Computed values

ordered Hf$_{0.5}$Zr$_{0.5}$S$_{1.5}$Te$_{0.5}$ (space group P3m1), under biaxial strain of +1.5% in the (0001) plane by OFR2 → density of states within about 0.2 eV of the Fermi energy 0.193 states/eV per atom
SnCoO$_{2}$ (space group P6$_{3}$/mmc), fixed CrSnO$_{2}$ cell by DFT-HSE06 → density of states within about 0.2 eV of the Fermi energy 0.090 states/eV per atom
Ag$_{3}$TaTi$_{4}$ (space group P4/mmm) by BLYP → density of states within about 0.2 eV of the Fermi energy 1.187 states/eV per atom
NbGe$_{2}$ (space group I4/mmm), fixed VGe$_{2}$ cell by DFT-r2SCAN → density of states within about 0.2 eV of the Fermi energy 0.264 states/eV per atom, average electron speed at the Fermi level 7.725 10⁵ m/s
Zn$_{2}$ScLa (space group P4/mmm) by DFT-r2SCAN → density of states within about 0.2 eV of the Fermi energy 0.964 states/eV per atom, average electron speed at the Fermi level 2.906 10⁵ m/s, direction-averaged ω$_{p}$ 3.967 eV, Drude ħω_p (ab-plane component) 4.350 eV, ħω_p,c 3.061 eV, (ρλ)_avg over directions 12.34 10⁻¹⁶ Ω m²
TaTiAl (space group P4/nmm), fixed MgTiTa cell by AM05 → density of states within about 0.2 eV of the Fermi energy 1.158 states/eV per atom
Al$_{4}$TaTi (space group Amm2) by DFT-r2SCAN → density of states within about 0.2 eV of the Fermi energy 0.390 states/eV per atom, direction-averaged ω$_{p}$ 4.544 eV, (ρλ)_avg over directions 14.04 10⁻¹⁶ Ω m²
AlNb2Ru3 (space group P4/mmm) by DFT-r2SCAN → density of states within about 0.2 eV of the Fermi energy 0.762 states/eV per atom
WC-type MoP, under +2.4% shear between [11-20] and [0001] by rSCAN → density of states within about 0.2 eV of the Fermi energy 0.382 states/eV per atom, average electron speed at the Fermi level 6.308 10⁵ m/s
Sn$_{3}$Si$_{4}$C$_{3}$ (space group R3m), under biaxial strain of +1% in the (0001) plane by DFT-HSE06 (remark: doubtful) → density of states within about 0.2 eV of the Fermi energy 0.076 states/eV per atom
TiTa2WN4 (space group P3m1) by DFT-r2SCAN → density of states within about 0.2 eV of the Fermi energy 0.244 states/eV per atom
Al$_{3}$AuZr$_{2}$ (space group R-3m) by DFT (LDA) → density of states within about 0.2 eV of the Fermi energy 0.737 states/eV per atom
AgLaMg$_{4}$ (space group P4/mmm), fixed Mg$_{4}$ScAg cell by SCAN+rVV10 → density of states within about 0.2 eV of the Fermi energy 0.514 states/eV per atom
NiPtCo$_{2}$Cu$_{2}$ (space group P4/mmm), under biaxial strain of +1% in the (001) plane by WC → density of states within about 0.2 eV of the Fermi energy 1.190 states/eV per atom, electron spin polarization in an energy window around E$_{F}$ -71.22 %, maximum local spin moment 1.671 Bohr magnetons, strain-induced change in total energy 1.404 meV atom⁻¹, average in-plane normal stress (+ tensile, − compressive) 1.109 GPa
Nb$_{3}$Ti (space group Immm) by DFT-PBEsol → density of states within about 0.2 eV of the Fermi energy 1.530 states/eV per atom, average electron speed at the Fermi level 3.589 10⁵ m/s
ordered Hf$_{0.5}$Zr$_{1.5}$Au (space group P4mm) by DFT-PBEsol → density of states within about 0.2 eV of the Fermi energy 0.501 states/eV per atom, VRH shear modulus G 50.28 GPa, modulus of elasticity (Hill average) 134.2 GPa, C$_{11}$ 198.7 GPa, C$_{12}$ 86.17 GPa, C$_{13}$ 119.8 GPa
FeB (space group Cmcm), under biaxial strain of -1.2% in the (001) plane by r²SCAN+SOC → density of states within about 0.2 eV of the Fermi energy 0.481 states/eV per atom, maximum local spin moment 1.975 Bohr magnetons, largest absolute orbital contribution to an atom's magnetic moment 0.022 Bohr magnetons [measured: unstrained FeB (Pnma): ordered moment 1.1 μB (for Fe, 4 K, magnetisation)]
TiRu5 (space group P-62m) by AM05 → density of states within about 0.2 eV of the Fermi energy 1.208 states/eV per atom
Pd$_{2}$SiGe$_{2}$ (space group Cm) by DFT-r2SCAN → density of states within about 0.2 eV of the Fermi energy 0.377 states/eV per atom
Ag2InSnSb2 (space group R3m) by DFT-r2SCAN → density of states within about 0.2 eV of the Fermi energy 0.384 states/eV per atom, VRH shear modulus G 7.65 GPa, modulus of elasticity (Hill average) 22.04 GPa, C$_{11}$ 75.22 GPa, C$_{12}$ 61.73 GPa, C$_{13}$ 55.37 GPa
Au, [111] axis strained uniaxially by +1.5% by DFT (LDA) → density of states within about 0.2 eV of the Fermi energy 0.292 states/eV per atom, average electron speed at the Fermi level 13.18 10⁵ m/s, direction-averaged ω$_{p}$ 8.799 eV, Drude ħω_p (ab-plane component) 8.828 eV, ħω_p,c 8.740 eV, (ρλ)_avg over directions 8.520 10⁻¹⁶ Ω m² [measured: unstrained Au (Fm-3m): plasma energy 9 eV (Drude, interband term separate), plasma energy 8.45 eV (Drude fit to optical data), plasma energy 8.9 eV (Drude fit with constant interband permittivity)]
ordered Hf$_{0.5}$Ti$_{0.5}$SeTe (space group P2/m) by HSE06+D3(BJ) → density of states within about 0.2 eV of the Fermi energy 0.150 states/eV per atom, VRH shear modulus G 28.40 GPa, modulus of elasticity (Hill average) 68.08 GPa, polycrystalline Poisson's ratio ν (Hill average) 0.199
Al$_{5}$CuLa (space group P4/mmm) by r²SCAN+SOC → density of states within about 0.2 eV of the Fermi energy 0.335 states/eV per atom
NiCoRuW (space group Pmmm), +3% biaxial (001) strain at constant perpendicular cell length by DFT-PBEsol → density of states within about 0.2 eV of the Fermi energy 0.758 states/eV per atom, average electron speed at the Fermi level 2.660 10⁵ m/s, electron spin polarization in an energy window around E$_{F}$ -31.98 %, maximum local spin moment 0.627 Bohr magnetons, strain-induced change in total energy 45.19 meV atom⁻¹, average in-plane normal stress (+ tensile, − compressive) 18.15 GPa